DFT results

* Ac2 Br2 S1 Se1 [P-4m2, No. 115], biaxial ε∥ = +1%, (001) plane: r²SCAN+D3(BJ) volume 33 Å³/atom
* CsTlCaBrI3 [Imm2]: r²SCAN (remark: doubtful) hole mass (harmonic mean over directions) 2.865 m_e
* Ru1 Ti4 W1 [P4/mmm, No. 123]: r²SCAN density of states within about 0.2 eV of the Fermi level 1.432 states/eV per atom, Drude plasma energy (mean over directions) 4.621 eV, Drude plasma energy (in the basal plane) 5.153 eV, Drude plasma energy (along c) 3.311 eV, resistivity times mean free path, ρλ (mean over directions) 7.249 10⁻¹⁶ Ω m², resistivity times mean free path, ρλ (in the basal plane) 5.836 10⁻¹⁶ Ω m²
* Al1 In1 Y1 [P6_3/mmc, No. 194]: LDA formation energy -0.5 eV/atom
* Ba2 Ca1 S3 [Immm, No. 71]: HSE (remark: doubtful) mean electron effective mass 0.42 m_e
* As1 Ba8 Sb3 [Amm2, No. 38]: r²SCAN mean distance from Sb to its 9 nearest neighbours 3.692 Å
* Al5 N3 P2 [R-3m, No. 166]: PET-OMAD-S (machine-learned potential) (remark: without LO-TO splitting) highest zone-center phonon frequency 687 cm-1
* CuGaGe [F-43m]: r²SCAN elastic constant C44 37.48 GPa, Poisson's ratio (Hill average) 0.363, longitudinal speed of sound in a polycrystal 4.360 km/s, transverse speed of sound in a polycrystal 2.022 km/s, elastic Debye temperature 267.6 K
* Hf1 Se1 Te1 [P-3m1, No. 164]: GGA-PBEsol density of states within about 0.2 eV of the Fermi level 0.243 states/eV per atom
* As2 Lu1 O8 Sc1 [I-4m2, No. 119]: M06-SX calculated smallest direct gap 6.632 eV
* Fe2Pt3Co [C2/m]: GGA-PBEsol density of states within about 0.2 eV of the Fermi level 0.823 states/eV per atom, spin polarisation near the Fermi level -51.06 %, shear modulus (Hill average) 111.8 GPa, Young's modulus (Hill average) 289.4 GPa, largest spin moment on one atom 2.987 μB, Poisson's ratio (Hill average) 0.294
* Hf2 Rh1 [I4/mcm, No. 140]: LDA (remark: doubtful: it includes the strain energy of another functional's geometry) formation energy -0.6 eV/atom; vs experiment: Hf2 Rh1 (Fd-3m): formation enthalpy = -201 kJ/mol (give or take 0.016)
* 1T-TaS2 [P-3m1, No. 164], +3.6% [11-20] uniaxial strain, lateral dimensions fixed: r²SCAN+D3(BJ) (remark: without LO-TO splitting) highest zone-center phonon frequency 373 cm-1; vs experiment: unstrained TaS2 (2H, P63/mmc): highest zone-centre phonon = 404 cm⁻¹ (single crystal, 300 K, Raman spectroscopy)
* Cd1 Mg3 S1 Te3 [R3m, No. 160]: GGA-PBEsol lowest optical phonon at the zone centre (negative if imaginary) 45.33 cm⁻¹, mean electronic relative permittivity 5.997, long-wavelength refractive index (mean over directions) 2.449, birefringence (extraordinary less ordinary index) -0.051
* B1 Ni2 [I4/mcm, No. 140], biaxial ε∥ = -2%, (001) plane: GGA-PBEsol (remark: without LO-TO splitting) highest zone-center phonon frequency 533 cm-1
* Ca1 Cu1 Si2 [P6_3/mmc, No. 194]: GGA-PBEsol shear modulus (Hill average) 32.30 GPa, Young's modulus (Hill average) 84.80 GPa, elastic constant C11 139.4 GPa, elastic constant C12 92.32 GPa, elastic constant C13 39.28 GPa, elastic constant C33 95.04 GPa
* Ga4 In2 P1 Sb5 [P3m1, No. 156]: MACE-MPA-0 (machine-learned potential) lowest optical phonon at the zone centre (negative if imaginary) 25.13 cm⁻¹
* Cl3 Co1 Tl1 [P6_3/mmc, No. 194], -2.4% biaxial strain in (10-10), no Poisson relaxation: GGA-PBEsol lowest optical phonon at the zone centre (negative if imaginary) -146.5 cm⁻¹
* Cd2 Cs1 Na1 Sb2 [P-3m1, No. 164]: vdW-DF3-opt2 formation energy -0.4 eV/atom
* B1 C1 Ga2 Ti6 [Fm-3m, No. 225]: GGA-PBEsol formation energy -0.6 eV/atom
* Se2 Ta1 Te2 W1 [P3m1, No. 156]: r²SCAN+rVV10 (remark: without LO-TO splitting) highest zone-center phonon frequency 273 cm-1
* Al1 Ga4 Sb5 [Imm2, No. 44]: r²SCAN mean electron effective mass 0.04 m_e
* Ag2 Cu3 [C2/m, No. 12]: r²SCAN+rVV10 formation energy 0.1 eV/atom
* Al2 Nb1 Ti2 [Amm2, No. 38]: GGA-PBEsol lowest optical phonon at the zone centre (negative if imaginary) 35.63 cm⁻¹
* Cl1 Se1 Y1 [F-43m, No. 216]: DD-r²SCANH onset of strong absorption (10 per μm) 4.506 eV, reflectance at 589 nm 15.79 %, refractive index at 589 nm 2.318, extinction coefficient at 589 nm 0.000, refractive index at 193 nm 2.131, extinction coefficient at 193 nm 1.685
* γ-TaNO, biaxial ε∥ = +1.2%, (100) plane: DD-r²SCANH calculated smallest direct gap 3.805 eV; vs experiment: unstrained TaNO (C2/m): smallest direct gap = 2.59 eV (powder, optical)
* Ga2 S1 Se1 Te2 Zn1 [P1, No. 1], biaxial ε∥ = -3%, (100) plane: r²SCAN lattice constant a 5.805 Å, lattice constant b 5.622 Å, lattice constant c 6.658 Å, density 5.274 g/cm³, mean distance to the nearest neighbour 2.407 Å, shortest distance from S to its first shell of neighbours 2.292 Å
* Cu1 Sn2 [Fm-3m, No. 225]: HSE (remark: doubtful) density of states within about 0.2 eV of the Fermi level 0.452 states/eV per atom, mean Fermi velocity 11.92 10⁵ m/s
* Cu3 In4 [Cmmm, No. 65]: GGA-PBEsol lowest optical phonon at the zone centre (negative if imaginary) 25.20 cm⁻¹
* CIn4Cl6O [R3m]: HSE06+D3(BJ) mean electron effective mass 1.07 m_e
* hexagonal Y2O3 [P-3m1, No. 164], P = 8 GPa: TM volume 13 Å³/atom; vs experiment: Y2O3 (Ia-3) at ambient pressure: volume = 14.87 Å³/atom (diffraction)
* Ba2 O9 V3 [P2_1, No. 4], +1% biaxial strain in (001), no Poisson relaxation: r²SCAN (remark: without LO-TO splitting) highest zone-center phonon frequency 948 cm-1